Calculated properties

- body-centered cubic tantalum: GGA-PBE mean atomic volume 18 Å³ per atom [observed: volume 18.06 Å³/atom (diffraction)]